DFT results

When Cs₂SiCl₅Br (space group I4mm, no. 107) is calculated with GGA-PBEsol, the volume per atom is 29.7 Å3/atom.
When ordered Pd₂In₀.₅Ga₂.₅ (space group Cm, no. 8) is calculated with r²SCAN, the volume per atom is 16.8 Å3/atom.
We ran GGA-PBEsol on Au₃Cu (space group P6₃/mmc, no. 194) and found that its volume per atom is 15.7 Å3/atom. Experiment gives Au3Cu (Pm-3m) a volume of 15.58 Å³/atom (diffraction).
When Cs₂MnF₂I₄ (space group I4/mmm, no. 139) is calculated with PET-OMat-S (machine-learned potential), the volume per atom is 40.2 Å3/atom.
When ZrSnS2Se2 (space group Cm) (+1.5% biaxial strain in the (010) plane) is calculated with GGA-PBEsol, the volume per atom is 25.0 Å3/atom.
We ran r²SCAN on AgAu₅Sn₄Sb₄ (space group P1̄, no. 2) and found that its volume per atom is 24.5 Å3/atom.
When WMoIrCu (space group Pmm2, no. 25) (+1% uniaxial strain along [010]) is calculated with r²SCAN, the volume per atom is 14.4 Å3/atom.
We ran GGA-PBEsol on Zr₃Bi₂P (space group Cmcm, no. 63) and found that its volume per atom is 22.0 Å3/atom.
We ran r²SCAN+D3(BJ) on gray As (space group R3̄m, no. 166) (at 0.5 GPa) and found that its volume per atom is 21.3 Å3/atom. Measurements on As (R-3m) at ambient pressure find a volume of 21.53 Å³/atom (diffraction).
We ran LAK on hexagonal La₂O₃ (space group P3̄m1, no. 164) (-2% uniaxial strain along [11-20]) and found that its volume per atom is 17.0 Å3/atom. Measurements on unstrained La2O3 (Ia-3) find a volume of 18.62 Å³/atom (diffraction).
We ran GGA-PBEsol on NaC₉H₇O₇ (space group P1̄, no. 2) (-0.5% uniaxial strain along [001]) and found that its volume per atom is 10.1 Å3/atom. Measurements on unstrained NaC9H7O7 (P-1) find a volume of 10.08 Å³/atom (296 K, diffraction).
We ran MACE-MPA-0 (machine-learned potential) on K₂PdO₂ (space group Cmc2₁, no. 36) and found that its volume per atom is 17.5 Å3/atom.
When FePt₂Zn (space group Pmmm, no. 47) (spins parallel) is calculated with optPBE-vdW, the volume per atom is 14.6 Å3/atom.
We ran r²SCAN on CaMgSb (space group I4/mmm, no. 139) (-2% uniaxial strain along [001]) and found that its volume per atom is 26.4 Å3/atom.
We ran r²SCAN+D3(BJ) on C₆Cl₂N₄S₂ (space group P2₁/c, no. 14) and found that its volume per atom is 15.2 Å3/atom. Experiment gives it a volume of 15.53 Å³/atom (293 K, diffraction).
We ran GGA-PBEsol on Ti₈Pt (space group I4/mmm, no. 139) and found that its volume per atom is 16.1 Å3/atom.